When VPd$_5$Te [P4/mmm] is calculated with PBEsol, the lattice constant a is 3.880 Å, the lattice parameter c is 7.623 Å, the theoretical density is 10.28 g cm⁻³, the mean nearest-neighbour distance is 2.718 Å, the min. V–1NN distance is 2.718 Å and the longest V–neighbour distance in the first coordination sphere is 2.743 Å.
When V$_3$MoC$_4$ [P4/mmm] is calculated with r2SCAN (remark: doubtful), the single-crystal elastic constant C33 is 682.3 GPa.
We ran optB88-vdW on Hf$_4$TaN$_4$ [I4/m] and found that its volume per atom is 12.5 A^3/atom.
We ran r2SCAN on Fe2Al3 [P-3m1] (remark: not the ground state; doubtful; without LO-TO splitting) and found that its top zone-centre optical mode is 398 cm^-1.
When Ag$_7$Ga$_2$ [P-3m1] is calculated with r2SCAN, the E$_{form}$ is 0.03 eV atom⁻¹.
When Nb$_3$CrN$_4$ [R-3m] is calculated with r2SCAN (remark: doubtful), the electronic DOS in a window of about ±0.2 eV centered on the Fermi energy is 0.405 states/eV per atom and the largest on-site spin moment is 2.742 μB.
When a 2D sheet of ScGeBiTe$_4$ (biaxially strained in plane by +3%) is calculated with WC (remark: doubtful), the ionisation energy is 5.84 eV.
When rock salt YSb [Fm-3m] is calculated with PET-OMat-S (machine-learned potential), the volume per atom is 29.9 A^3/atom. As measured, it has a volume of 29.28 Å³/atom (diffraction).
We ran CAM-B3LYP on pyrite-type CoPS and found that its calculated smallest valence-to-conduction band gap at the same k-point is 5.229 eV.
When Ag4Zn2SnSiO8 [P1] (-0.8% biaxial strain in the (100) plane) is calculated with r2SCAN, the strain energy per atom is 0.779 meV atom⁻¹ and the average in-plane normal stress (+ tensile, − compressive) is -0.974 GPa.
We ran r2SCAN on ordered CuGa$_{0.5}$Al$_{0.5}$Se$_2$ [Aem2] (+3.6% (001) biaxial strain) and found that its volume per atom is 22.4 A^3/atom.
We ran r2SCAN50 on PbTl$_2$MoWO$_8$ [R3m] and found that its calculated band-gap energy is 7.09 eV.